Calculated properties

compound  space group  case  method  ionization potential (IP) [eV]  measured
KYF4  R-3m  (11-20) surface, 10.1 Å film  PBE  7.60  -
SnSiO4(0 1 0) slab  Cmmm, orthorhombic  6.5 Å film  PBE  7.51  -
rhombohedral WS2  -  2D sheet, 1 layer  PBE  5.73  WS2 (R3m): ionisation energy = 5.74 eV (film, 1 layer)
PbSe  -  film with its surfaces parallel to the (001) planes, about 9 Å thick, with Sn for the outermost Pb  WC  4.33  -